DFT results

At the r2SCAN level, a neutral Cu vacancy (V_Cu) (next to 8 Pt and 4 Ru) in tetragonal RuPt4Cu2Al [P4/mmm] (32-site supercell, all Δμ = 0 relative to the elemental phases) shows a formation energy of 1.41 eV.
According to r²SCAN+SOC, tetragonal Mg2SeTe [P4/mmm] (remark: doubtful: it includes the strain energy of another functional's geometry) has an enthalpy of formation of -1.16 eV per atom.
According to HISS, the (11-20) surface of hexagonal scandium monotelluride (ScTe) [P6_3/mmc] (d_slab = 4.1 Å) (remark: doubtful: it includes the strain energy of another functional's geometry) has an E_surf of 0.40 J/m2.
At the PBEsol level, the (001) surface of tetragonal lithium hexafluorogermanate (Li2GeF6) [P4_2/mnm] (d_slab = 8.8 Å) shows an E_surf of 0.29 J/m2.
In the lab, TmAuSn (F-43m) shows a volume of 23.86 Å³/atom (diffraction). According to MACE-MPA-0 (machine-learned potential), TmAuSn [F-43m] has a mean atomic volume of 24.7 A^3/atom.
At the r2SCAN level, a neutral Ca vacancy (V_Ca) (4-fold site) in rhombohedral Ca3Pd2 [R-3] (30-atom supercell) shows a mean radial shift ⟨Δr⟩ of the defect's first neighbours (negative if inward) of 0.159 Å and a largest displacement of a host atom of 0.463 Å.
According to HSE06, the neutral Cr self-interstitial (Cr_i) in hexagonal CrSnO2 [P6_3/mmc] (32-atom supercell) has an average DOS within approximately ±0.4 eV of the Fermi level of 0.119 states/eV per atom, a spin polarization near the Fermi level of 17.86 %, a net spin magnetisation per cell of 27.51 μB and a largest local magnetic moment (spin contribution) of 3.164 μB.
At the LDA level, the (0001) surface of hexagonal Co3Ni [P6_3/mmc] (d_slab = 7.9 Å) shows an average DOS within approximately ±0.2 eV of the Fermi level of 0.973 states/eV per atom, a spin polarization near the Fermi level of -62.98 % and a largest local magnetic moment (spin contribution) of 1.643 μB.
According to PBEsol, monoclinic Zn2Si2As3P [C2] has a bulk modulus B0 of 79 GPa.
At the optB88-vdW level, a neutral Sc vacancy (V_Sc) (site 2 of 2) in rhombohedral Mg3Sc6O [R-3m] (40-site supercell, all Δμ = 0 relative to the elemental phases) (remark: doubtful: it includes the strain energy of another functional's geometry) shows a formation energy of 1.26 eV.
At the PET-OMat-S+D3(BJ) (machine-learned potential) level, monoclinic CuAgZnSiS4 [Pc] shows a G_Hill of 26.22 GPa, a VRH Young's modulus of 70.75 GPa, a maximum zone-centre vibrational frequency of the computational cell of 519.7 cm^-1, a formation energy referenced to the Pmn21 phases of Cu2ZnSiS4 and Ag2ZnSiS4 of 7.773 meV atom⁻¹, a polycrystalline Poisson's ratio ν (Hill average) of 0.349 and a polycrystalline longitudinal elastic wave velocity vl of 5.125 km s⁻¹.
At the PBEsol level, a (110) surface slab of TiRu2Ge (approximately 8 Å thick, with Sn on the outermost Ge sites) shows a vacuum work function of 4.37 eV.
According to MACE-MPA-0 (machine-learned potential), triclinic HfZr3Ti2S4Se8 [P1] (remark: doubtful: it includes the strain energy of another functional's geometry) has a formation energy referenced to the C2/m phases of Hf2TiS2Se4 and Zr2TiS2Se4 of -0.564 meV atom⁻¹.
At the HSE06 level, Hf incorporated on the Sn sublattice (Hf_Sn) in cubic perovskite barium stannate (1-in-8 replacement) (remark: doubtful: it includes the strain energy of another functional's geometry) shows a substitutional energy of -6.28 eV.
At the HISS level, the (110) surface of monoclinic Na5Cl4Br [C2/m] (d_slab = 7.6 Å) shows a CBM depth below vacuum of 1.70 eV.
According to MVS, Pd incorporated on the Ni sublattice (Pd_Ni) (next to 6 Pr and 3 Zn) in hexagonal PrNiZn [P-62m] (Pd doping level: 16.7%) (remark: doubtful: the cells may be in different spin or electronic states, so their differences needn't come from the stated change) has an average DOS within approximately ±0.4 eV of the Fermi level of 0.978 states/eV per atom, a spin polarization near the Fermi level of 37.42 %, a net spin magnetisation per cell of 15.16 μB and a largest local magnetic moment (spin contribution) of 2.053 μB.
According to HSE06, the (110) surface of tetragonal Rb4KI5 [I4/mmm] (d_slab = 14.5 Å) has an E_vac − E_VBM of 6.28 eV.
At the r²SCAN+rVV10 level, Mn substituting for Nb in NbAu2 [P6/mmm] (1 in 9) (remark: doubtful) shows a net spin magnetisation per cell of 4.372 μB.
At the AM05 level, a (001) surface slab of CoNi2 (approximately 10 Å thick, with Pt on the outermost Ni sites) shows a total magnetic moment per atom of 0.98 μB per atom.
According to PBEsol, Be incorporated on the B sublattice (Be_B) (site 3 of 4) in trigonal Ga2B4As3Sb3 [P3m1] (1-in-12 replacement) (remark: doubtful) has a substitutional energy of -0.18 eV.
At the PBEsol level, monoclinic Cu2ZnSiO4 [C2/m] shows an enthalpy of formation of -1.50 eV per atom.
According to BEEF-vdW, Sc2C [R-3m] has an average DOS within approximately ±0.2 eV of the Fermi level of 0.821 states/eV per atom and a ⟨vF⟩ of 1.761 10⁵ m/s.
According to AM05, cubic MnAuCuAl [F-43m] has a largest local magnetic moment (spin contribution) of 3.641 μB.
According to HISS, the (110) surface of cubic MgRuCoSi [F-43m] (d_slab = 10.3 Å) has an average DOS within approximately ±0.2 eV of the Fermi level of 0.312 states/eV per atom.
Measurements on MgV2O6 (C2/m) find a volume of 11.28 Å³/atom (diffraction). According to PBEsol, monoclinic magnesium metavanadate (MgV2O6) [C2/c] has a mean atomic volume of 13.6 A^3/atom.
At the PBEsol level, the (110) surface of monoclinic Ti3Cu2Al4 [C2/m] (d_slab = 11.2 Å) shows an average DOS within approximately ±0.2 eV of the Fermi level of 0.765 states/eV per atom.
At the r2SCAN level, Fe6Co5Ni [P-3m1] shows a lowest zone-centre optic mode frequency (negative when imaginary) of 105.0 cm^-1.
At the PET-MAD-S 1.6 (machine-learned potential) level, tetragonal Ta3Ge2 [P4/mbm] (remark: without LO-TO splitting) shows a highest-frequency Γ mode without LO–TO splitting of 275 cm^-1.
At the r²SCAN+rVV10 level, Pb4SnS3Se2 [Cm] (remark: doubtful) shows an electron effective mass m* of 0.22 m0.
At the HISS level, the (100) surface of tetragonal K2PtH4 [P4_2/mnm] (d_slab = 13.9 Å) shows a CBM depth below vacuum of 1.36 eV.
At the r2SCAN level, the (100) surface of tetragonal MnPt7Ge2 [I4/mmm] (d_slab = 7.9 Å) shows an E_surf of 1.72 J/m2.
According to evGW0@r²SCAN, the (010) surface of orthorhombic Ga3NP2 [Imm2] (d_slab = 5.5 Å) has a calculated bandgap of 2.30 eV.